Computed values

[DFT (LDA)] Ge2SbAlTe5 in P3m1, -1% biaxial strain in the (0001) plane: volume = 26.9 Å³/atom
[PET-MAD-S 1.6 (machine-learned potential)] CsTlTiBr6 in P3m1: lowest optical phonon at the zone centre (negative if imaginary) = 19.91 cm⁻¹
[DFT (PBEsol)] RuCoNi2Si8 in R3m, at 6 GPa: theoretical band gap = 0.00 eV
[WC] ordered Sc0.25In0.25Al0.5N in P3m1, at 1.5 GPa: theoretical smallest direct gap = 1.579 eV
[DFT (PBE)] SiGeN2O in Cc, +1% uniaxial strain along [100]: volume = 13.2 Å³/atom
[r2SCAN+D3(BJ)-ATM] epsilon-InSe in P-6m2: shear modulus (Hill average) = 14.50 GPa, Young's modulus (Hill average) = 36.61 GPa, energy relative to the R3m structure = 0.14 meV/atom, Poisson's ratio (Hill average) = 0.262
[DFT (PBE)] hexagonal Ni2In in P6_3/mmc: lattice constant a = 4.319 Å, lattice constant c = 5.256 Å, density = 9.082 g/cm³, mean distance to the nearest neighbour = 2.538 Å, shortest distance from Ni to its first shell of neighbours = 2.493 Å, longest distance from Ni to its first shell of neighbours = 2.819 Å; vs observed: a = 4.2 Å (NiAs type)
[rev-vdW-DF2] Sn2AsBr in Pmn21, +2% biaxial strain in the (010) plane, other dimensions held (remark: doubtful): mean electron effective mass = 0.23 m_e
[HSE06@PBE] tetragonal LaOCl in P4/nmm, +3% biaxial strain in the (100) plane: theoretical smallest direct gap = 6.557 eV
[MS2] ordered Ge0.75Si0.25O2 in Cc (remark: doubtful: it includes the strain energy of another functional's geometry): formation energy = -2.04 eV/atom
[MACE-MPA-0 (machine-learned potential)] MgCu2O4 in I4_1/amd: formation energy = -1.24 eV/atom
[SevenNet-0 (machine-learned potential)] ordered MgS0.25Se0.25Te0.5 in Pm: volume = 29.4 Å³/atom
[DFT (PBE)] Rb4SeS4 in P-43m: shear modulus (Hill average) = 6.22 GPa, Young's modulus (Hill average) = 16.09 GPa, elastic constant C11 = 24.62 GPa, elastic constant C12 = 7.14 GPa, elastic constant C44 = 4.94 GPa
[revPBE+SOC] Sr2MgWO6 in I4/m, -1% biaxial strain in the (001) plane: theoretical band gap = 3.05 eV; vs observed: unstrained Sr2MgWO6 (I4/m): optical gap = 3.6 eV (onset of absorption, approximate)
[PET-MAD-S 1.6+D3(BJ) (machine-learned potential)] MgSnO2 in Pm: volume = 15.8 Å³/atom
[DFT (PBEsol)] Li2GeMoS6 in R-3: density of states within about 0.2 eV of the Fermi level = 0.262 states/eV per atom
[DFT (r2SCAN)] MnFeNi6 in P4/mmm: density of states within about 0.2 eV of the Fermi level = 0.939 states/eV per atom, spin polarisation near the Fermi level = -25.34 %, largest spin moment on one atom = 3.808 μB
[SCAN] GeSi2N4 in Cc: theoretical band gap = 3.72 eV
[DFT (r2SCAN)] PbCaZrTiO6 in F-43m (remark: doubtful: it includes the strain energy of another functional's geometry): formation energy = -3.04 eV/atom
[MACE-MPA-0 (machine-learned potential)] LiBaP in P-62m, +2.4% biaxial strain in the (0001) plane, other dimensions held: energy relative to the unstrained cell = 6.860 meV/atom, mean in-plane stress, positive in tension = 1.676 GPa
[PET-OMat-S+D3(BJ) (machine-learned potential)] CrSbO4 in Cmcm (remark: not the ground state): bulk modulus = 84 GPa
[PBE+U] Li2CoSi2O6 in C2/c: net magnetic moment = 0.27 μB/atom
[PET-OMAD-S+D3(BJ) (machine-learned potential)] ZrO2 in Pbca: volume = 13.0 Å³/atom; vs observed: ZrO2 (P21/c): volume = 11.88 Å³/atom (diffraction)
[DFT (PBEsol)] ordered Cs3Cd0.5Zn0.5Cl5 in I-42m: mean electron effective mass = 0.53 m_e